Calculated properties

Cs<sub>6</sub>Au<sub>4</sub>BrCl (I4/mmm) | DFT-r2SCAN | density 6.061 g/cm³ | mean nearest-neighbour (NN) spacing 3.676 Å | lattice parameter a 6.014 Å | cell length c 25.76 Å | mean Br–neighbor distance (8 nearest neighbors) 3.665 Å | mean Cl–neighbor distance (8 nearest neighbors) 3.665 Å
rutile HfO<sub>2</sub>, (001) in-plane biaxial strain of +2% | DFT-r2SCAN | lattice parameter a 4.913 Å | cell length c 3.169 Å | density 9.140 g/cm³ | mean nearest-neighbour (NN) spacing 2.085 Å | shortest O nearest-neighbour distance 2.085 Å | longest O–neighbour distance in the first coordination sphere 2.118 Å [experiment: unstrained HfO2 (tetragonal, P42/nmc): density 10 g/cm³]
HfFeGa5 (P4/mmm) | MS-B86bl | cell volume per atom 16 Å^3/atom
MgScInS4 (Imma) | mBEEF | cell volume per atom 22 Å^3/atom
Ca<sub>2</sub>ZrTiN<sub>4</sub> (P2/m), at 4 GPa | DFT (LDA) | cell volume per atom 12 Å^3/atom
Zn4SSeTe2 (Pmm2) | PET-MAD-S 1.6 (machine-learned potential) | formation energy from the elements -0.4 eV atom⁻¹
Li<sub>3</sub>NbO<sub>4</sub> (I4/mmm), at 6 GPa | HISS+SOC | calculated E<sub>g</sub>^dir 3.460 eV
Cd4Hg2S4TeSe (P1) | Stillinger-Weber (force field) | G<sub>Hill</sub> 29.56 GPa | E<sub>VRH</sub> 75.75 GPa | highest Gamma-point phonon wavenumber of the calculated cell 362.7 cm-1 | formation energy referenced to the Cm phases of Cd<sub>2</sub>HgS<sub>2</sub>Te and Cd<sub>2</sub>HgS<sub>2</sub>Se 3.262 meV/atom | Voigt-Reuss-Hill Poisson ratio ν<sub>VRH</sub> 0.281 | speed of sound (longitudinal, polycrystalline) 3.981 km s⁻¹
Cu<sub>2</sub>GaAlS<sub>4</sub> (I-42m) | DFT-PBEsol (remark: without LO-TO splitting) | highest-frequency Γ mode without LO–TO splitting 442 cm-1
IrGe (P213) | HISS | cell volume per atom 14 Å^3/atom [experiment: IrGe (Pnma): volume 15.37 Å³/atom (diffraction)]
ZnB2O4 (Cccm) | DFT-r2SCAN (remark: without LO-TO splitting) | highest-frequency Γ mode without LO–TO splitting 1247 cm-1
Cu2ZnSnSe4 (I-42m) | B3PW91 | cell volume per atom 24 Å^3/atom [experiment: volume 22.93 Å³/atom (diffraction)]
K<sub>2</sub>ScSbTe<sub>3</sub>S (Pm), ε_[001] = -2.4%, uniaxial | DFT-PBEsol (remark: without LO-TO splitting) | highest-frequency Γ mode without LO–TO splitting 240 cm-1
Co7Al2 (P-3m1) | PBEsol+DMFT | largest paramagnetic-state d-shell local moment at long times 1.473 μB | max. d-shell μ<sub>inst</sub> 1.810 μB | quasiparticle mass renormalization 3.304
TiW<sub>2</sub>CN<sub>2</sub> (Cm) | DFT-r2SCAN | formation energy from the elements -0.9 eV atom⁻¹
MgIn<sub>2</sub>S<sub>2</sub>Te<sub>2</sub> (C2) | DFT-r2SCAN | static dielectric constant κ 9
B<sub>4</sub>N<sub>3</sub>P (Cm) | GFN1-xTB (tight binding) | Debye temperature from elastic constants 1450 K
InAsS<sub>3</sub> (C2/m) | rVV10 | cell volume per atom 24 Å^3/atom
2H-AuAlO<sub>2</sub> (P6<sub>3</sub>/mmc) | N12 | calculated E<sub>g</sub>^dir 2.118 eV
NaGeO<sub>6</sub>I (P312) | DFT-PBEsol | formation energy from the elements -1.2 eV atom⁻¹
Ag2CuBiO4 (P1) | DFT-PBEsol | formation energy from the elements -0.4 eV atom⁻¹
ZnPb<sub>2</sub>Br<sub>5</sub>Cl (Cm) | DFT-r2SCAN | cell volume per atom 31 Å^3/atom
IrPdO4 (Cmmm), +1.5% biaxial strain in the (001) plane | BLYP | average DOS within approximately ±0.2 eV of the Fermi level 0.831 states/eV per atom | largest local magnetic moment (spin contribution) 0.005 μB
MgCdZn<sub>2</sub>O<sub>4</sub> (I-4m2) | DFT-HSE06 | calculated E<sub>g</sub>^dir 3.602 eV